First-principles data

formula  space group  system  theory  remark  result  lab value
CdCu2Se4Si  Pmn2_1  +1% uniaxial strain along [100]  HSE06  -  longest distance from Si to its first shell of neighbours 2.297 Å; mean transverse strain -0.328 %  -
S2Sb2Se  R-3m  -1.5% biaxial strain in the (0001) plane  optB86b-vdW  -  calculated smallest direct gap 0.386 eV  S2Sb2Se (alloy, Pnma): band gap = 1.42 eV (film, optical transmission)
wurtzite CSi  -  started as wurtzite  PBEsol  -  elastic constant C33 545.2 GPa; elastic constant C44 150.0 GPa; energy relative to the P63mc structure 3.36 meV/atom; Poisson's ratio (Hill average) 0.174; Vickers hardness (empirical estimate) 27.88 GPa; longitudinal speed of sound in a polycrystal 12.07 km/s  CSi (phase not stated): Knoop hardness = 2400 kgf/mm², longitudinal speed of sound = 13.06 km/s (approximate); CSi (α, wurtzite, P63mc): Poisson's ratio = 0.16
ordered PdIn0.5Al0.5  P4/mmm  -  PBEsol  -  phonon-limited resistivity at 300 K 9.1 μΩ cm  -
N2Sc3  R-3m  -  HSE06  without LO-TO splitting  highest zone-center phonon 543 cm⁻¹  -
Na2NiO4Zn  P2/m  +2.4% uniaxial strain along [100]  AM05  -  calculated band gap 0.00 eV  -
Ir2LaP2Sr  P-3m1  -  PBEsol  -  bulk modulus 115 GPa  -
CGa2Mn2Y  P4/mmm  -  PBEsol  -  magnetic moment 0.27 μB per atom  -
wurtzite BeSe  -  +1.5% shear strain between [1-100] and [11-20]  PBEsol  -  lowest optical phonon at the zone centre (negative if imaginary) 93.93 cm⁻¹; mean lattice thermal conductivity at 300 K 88.37 W/(m K); lattice thermal conductivity across the c axis at 300 K 89.51 W/(m K); lattice thermal conductivity along the c axis at 300 K 86.09 W/(m K); mean lattice thermal conductivity at 300 K with a single isotope of each element 199.9 W/(m K)  -
MgGa2Se4  P-42m  -  LDA  -  electron effective mass 0.15 electron masses  -
Al2BOs2Y  P4/mmm  -  HSE06  -  lowest optical phonon at the zone centre (negative if imaginary) 66.84 cm⁻¹  -
As2CdP2Sn2Zn  C2  -  PET-MAD-S 1.6 (machine-learned potential)  -  volume 25.4 Å³ per atom  -